* LuTaO4 (P2/c): HSE06 high-frequency relative permittivity 4.07, wavenumber of the lowest optical phonon at the Γ point 83 1/cm, ω_max(Γ) with LO–TO splitting 832 1/cm; vs measured: electronic permittivity 4.18 (M'-type fergusonite, P2/a, ceramic, 300 K, infrared reflectivity fit)